First-principles data

r2SCAN run on CuCsSe₄ in #19 finished: mean atomic volume = 30.2 A^3/atom
HSE06 run on Rb2SeS in P31m finished: calculated Eg = 2.25 eV
r2SCAN+rVV10 run on HgGa2Te4 in I-42m finished: mean atomic volume = 31.7 A^3/atom
r2SCAN run on (3 1 1)-oriented HgPo surface in #225 finished: electron work function = 4.65 eV
r2SCAN run on (1 0 -2)-oriented CrNa₂F₄ surface in #14 finished: surface formation energy = 0.27 J m⁻²
r2SCAN+rVV10 run on Ta₂BaLi₂O₇ in #139 finished: net spin moment = 0.00 μB per atom
HSE06 run on BiBaBS₄ in #12 finished: calculated Eg = 2.65 eV; vs lab value: band gap = 2.34 eV (experimental value quoted from Geng et al.)
r2SCAN+rVV10 run on HgGaSbTe in Pmn21 finished: enthalpy of formation = -0.19 eV atom⁻¹
r2SCAN+rVV10 run on MoSbOF₉ in #14 finished: enthalpy of formation = -2.54 eV atom⁻¹
r2SCAN+rVV10 run on Ga₃Pt₈La₃ in #12 finished: enthalpy of formation = -1.04 eV atom⁻¹
HSE06 run on BiOS in #64 finished: calculated smallest direct band-gap energy Eg,dir = 1.42 eV, calculated Eg (with SOC) = 0.46 eV
r2SCANh run on Mg15NiS16 in Im-3m (remark: the magnetic order is undecided) finished: highest magnetic moment on any atom = 1.59 Bohr magnetons, volume magnetization μ0M = 0.04 T, energetic preference for ferromagnetism over the lowest-lying alternative ordering = -1 meV per magnetic atom
the study of adsorption in HSE06 (starting from r2SCAN's structures) run on RuIr2Si2 in P-3m1, (10-12) surface finished: E_ads(H) from HSE06 = -0.746 eV
r2SCAN run on (1 0 2)-oriented Mo₂InAgO₈ surface in #15 finished: surface formation energy = 0.38 J m⁻²
r2SCAN run on Ga27As26N in P1, (012) surface finished: surface formation energy = 0.91 J m⁻²
RPA on RPBE's orbitals, for r2SCAN's lowest face run on ZnZr₃ in #139 finished: surface energy γ (RPA) = 1.81 J m⁻²
HSE06 run on Rb2Ca(SeO3)2 in R-3m finished: net spin moment = 0.00 μB per atom
PBEsol with ACBN0's U's run on YCr(BO3)2 in R-3 finished: calculated Eg (ACBN0) = 2.71 eV
r2SCAN+rVV10 run on PbZr₂N in #194 finished: bulk modulus = 142 GPa
r2SCAN run on AlBe₃Nb₂ in #194 finished: mean atomic volume = 12.7 A^3/atom
r2SCAN run on (10-10)-oriented Zr₅Sb₄ surface in #193 finished: hydrogen adsorption energy calculated with the r²SCAN functional = -1.35 eV
r2SCAN run on YNaP₂O₇ in #11 finished: calculated smallest direct band-gap energy Eg,dir = 5.70 eV
LDA run on Ag₂Ba in #74 finished: bulk modulus = 50 GPa
r2SCAN+rVV10 run on SnGaCuS₄ in #82 finished: G-modulus = 27 GPa, E-modulus = 68 GPa